Computed values

Compound & Symmetry & System & Theory & Remark & Volume [Å³ per atom] & measured \\
\hline
Ba2YNbO6 & Fm-3m & - & SevenNet-l3i5 (machine-learned potential) & - & 15.7 & volume = 14.99 Å³/atom (diffraction) \\
tetragonal BiTaO$_4$ (bismuth orthotantalate) & I4$_1$/amd, #141 & -1% [001] uniaxial strain & GGA-PBEsol & - & 15.6 & unstrained BiTaO4 (Pnna): volume = 13.72 Å³/atom (diffraction) \\
tetragonal PbAu$_2$Se$_4$ & I4$_1$/a, #88 & - & LDA & - & 23.4 & - \\
orthorhombic cadmium metastannate & - & - & PET-OMat-S+D3(BJ) (machine-learned potential) & - & 12.4 & - \\
monoclinic SnSi$_3$O$_8$ & C2, #5 & pressurized to 6 GPa & MACE-MPA-0 (machine-learned potential) & - & 12.8 & - \\
δ-tantalum(III) nitride & - & - & SCAN & - & 10.5 & TaN (P6/mmm): volume = 11.28 Å³/atom (diffraction) \\
trigonal Pr$_2$O$_3$ (dipraseodymium trioxide) & P-3m1, #164 & - & SevenNet-0 (machine-learned potential) & - & 16.1 & Pr2O3 (P321): volume = 15.40 Å³/atom (diffraction) \\
WMoTe4 & P-6m2 & -2.4% biaxial strain in the (0001) plane & rev-vdW-DF2 & - & 24.5 & - \\
trigonal Sn$_4$Si$_4$C$_5$Ge$_3$ & P3m1, #156 & +1.2% isotropic strain within the (0001) plane & rev-vdW-DF2 & - & 17.7 & - \\
CuAu-ordered InGaP$_2$ & - & -0.75% [110] uniaxial strain & GFN1-xTB (tight binding) & - & 24.0 & - \\
alpha-LiH2N & I-4 & -3% biaxial strain in the (110) plane & GGA-PBEsol & - & 7.4 & unstrained LiH2N (I-4): volume = 8.13 Å³/atom (diffraction) \\
rhombohedral SnPbSSe & R3m, #160 & - & r²SCAN & - & 27.0 & - \\
monoclinic Cu$_2$In$_2$Se$_3$S & C2, #5 & - & SevenNet-l3i5+D3(BJ) (machine-learned potential) & - & 23.5 & - \\
Na2LiNi3O6 & P-1 & - & PET-OMat-S (machine-learned potential) & - & 9.7 & - \\
CoCuAl & I4mm & - & PET-OMat-S (machine-learned potential) & - & 11.9 & - \\
δ′-dititanium nitride & - & - & GGA-PBE & - & 12.8 & volume = 12.58 Å³/atom (diffraction) \\
cubic SrVO$_3$ & - & spin-polarized, FM & r²SCAN & doubtful & 11.4 & SrVO3 (Pm-3m): volume = 11.32 Å³/atom (diffraction) \\
rhombohedral PtNi$_3$Pb$_4$ & R3m, #160 & - & PW91 & - & 19.9 & - \\
tetragonal Zr$_2$GeSiO$_8$ & P-4m2, #115 & +1.5% isotropic strain within the (100) plane & LDA & - & 24.4 & - \\
tetragonal Pb$_4$SnSe$_5$ & I4/mmm, #139 & +1.2% isotropic strain within the (001) plane & GGA-PBEsol & - & 28.6 & - \\
WMo & Pmmm & - & MACE-MPA-0 (machine-learned potential) & - & 15.8 & - \\
cubic SrRu$_2$HfO$_6$ & Fm-3m, #225 & - & SevenNet-0 (machine-learned potential) & - & 12.1 & - \\
cubic Rb$_2$SnCl$_6$ (rubidium hexachlorostannate(IV)) & Fm-3m, #225 & pressurized to 1 GPa & CHGNet 0.3.0 (machine-learned potential) & - & 29.4 & Rb2SnCl6 (Fm-3m) at ambient pressure: volume = 28.94 Å³/atom (diffraction) \\
orthorhombic VWN$_2$ & Pmm2, #25 & +2.4% isotropic strain within the (001) plane & GGA-PBEsol & - & 9.6 & - \\
trigonal NbWMo$_2$Se$_8$ & P3m1, #156 & pressurized to 2 GPa & GFN1-xTB (tight binding) & - & 18.3 & - \\
PbSb2O6 & P-31m & at 6 GPa & revPBE & - & 14.5 & PbSb2O6 (P-31m) at ambient pressure: volume = 14.49 Å³/atom (diffraction) \\
monoclinic OsSbS & P2$_1$/c, #14 & +3% [100] uniaxial strain & GGA-PBEsol & - & 18.7 & - \\
Mg2GaAl3O8 & Cm & +1.5% uniaxial strain along [010] & GGA-PBEsol & - & 10.1 & - \\
monoclinic Sn$_6$SSe$_5$ & P2/m, #10 & - & SevenNet-l3i5 (machine-learned potential) & - & 27.3 & - \\
orthorhombic LaLuAl$_2$O$_6$ & Pmma, #51 & -2.4% isotropic strain within the (010) plane & GGA-PBE & - & 10.3 & - \\
tetragonal BaSrScTaO$_6$ & P4/nmm, #129 & - & MACE-MPA-0 (machine-learned potential) & - & 14.0 & - \\
rhombohedral HfZr$_4$CN$_4$ & R-3m, #166 & +2% isotropic strain within the (11-20) plane & MACE-MPA-0 (machine-learned potential) & - & 12.6 & - \\